{"formula": "GeCu2O4", "sg": "C2/c", "case": "+2.4% uniaxial strain along [100]", "xc": "DFT-PBEsol", "net spin moment [μB/atom]": 0.00}
{"formula": "triclinic BiP3O4F4", "sg": "P1, #1", "xc": "HSE06+D3(BJ)", "theoretical band gap Eg [eV]": 4.48}
{"formula": "HfZrO4", "sg": "Pc", "xc": "DFT-r2SCAN", "average volume per atom [Å³/atom]": 11.3}
{"formula": "monoclinic In2BBi3", "sg": "Cm, #8", "xc": "DFT-PBEsol", "theoretical density [g/cc]": 9.440, "average nearest-neighbor distance ⟨dNN⟩ [Å]": 2.623, "lattice parameter a [Å]": 5.761, "b [Å]": 5.454, "c lattice constant [Å]": 10.07, "β (conventional cell) [degrees]": 105.3}
{"formula": "CoAs2", "sg": "P21/c", "case": "-0.5% uniaxial strain along [010]", "expt.": "unstrained CoAs2 (P21/c): thermal conductivity = 11.7 W/(m K) (polycrystal, 300 K, total thermal conductivity)", "xc": "DFT-PBEsol", "minimum optical phonon frequency ω_min at the Γ point (imaginary modes negative) [cm^-1]": 101.7, "κl,avg (300 K) [W/(m·K)]": 27.84, "κl,avg (300 K, no isotope scattering) [W/(m·K)]": 27.84}
{"formula": "tetragonal magnesium beryllium tin phosphide (MgBeSn2P4)", "sg": "I-4, #82", "xc": "HSEsol", "theoretical band gap Eg [eV]": 1.80}
{"formula": "tetragonal strontium palladium iridium germanide (SrPdIrGe2)", "sg": "I-4m2, #119", "xc": "DFT-PBEsol", "bulk elastic modulus [GPa]": 89}
{"formula": "rhombohedral Hg2Zn3STe4", "sg": "R3m, #160", "xc": "PBEsol+U", "theoretical band gap Eg [eV]": 0.00}
{"formula": "triclinic Mg4Si3GeN8", "sg": "P1, #1", "case": "uniaxial [010] strain of +2.4%", "xc": "DFT-r2SCAN", "static dielectric constant": 8.5}
{"formula": "cubic strontium tin fluoride (SrSnF6)", "sg": "Fm-3m, #225", "xc": "DD-RSH-CAM", "theoretical band gap Eg [eV]": 13.62}
{"formula": "Ba2Ca2Ag4AsP3", "sg": "Cm", "xc": "GAM", "remark": "doubtful: the gap is so narrow that the bands may be inverted", "hole effective mass (harmonic mean over directions) [m0]": 0.107}
{"formula": "orthorhombic PdP2O6", "sg": "Pmna, #53", "case": "+3% [100] uniaxial strain, lateral dimensions fixed", "xc": "DFT-PBEsol", "strain energy Es [meV per atom]": 5.419, "uniaxial stress (+ tensile, − compressive) [GPa]": 4.215}
{"formula": "SrPdAs", "sg": "P63/mmc", "xc": "HSE03+SOC", "theoretical band gap Eg [eV]": 0.00}
{"formula": "Y2Sc2SeS3", "sg": "Pm", "xc": "MACE-MPA-0 (machine-learned potential)", "G_VRH [GPa]": 51.09, "polycrystalline Young's modulus (Hill) [GPa]": 126.8, "maximum zone-centre phonon frequency ω_max of the modelled cell [cm^-1]": 293.2, "enthalpy of mixing ΔH_mix from the R3m end members YScSe2 and YScS2 [meV per atom]": 24.27, "ν (Hill average)": 0.241, "polycrystalline longitudinal elastic wave velocity vl [km s⁻¹]": 5.807}
{"formula": "trigonal calcium iridium oxide (CaIr2O6)", "sg": "P-31m, #162", "xc": "MACE-MPA-0 (machine-learned potential)", "G_VRH [GPa]": 31.22, "polycrystalline Young's modulus (Hill) [GPa]": 83.91, "elastic stiffness constant C11 [GPa]": 167.2, "elastic stiffness constant C12 [GPa]": 97.87, "elastic stiffness constant C13 [GPa]": 59.77, "elastic stiffness constant C33 [GPa]": 94.28}
{"formula": "tetragonal Mg-Ti-Ga compound MgTiGa2", "sg": "P4/mmm, #123", "xc": "DFT-HSE06", "theoretical band gap Eg [eV]": 0.00}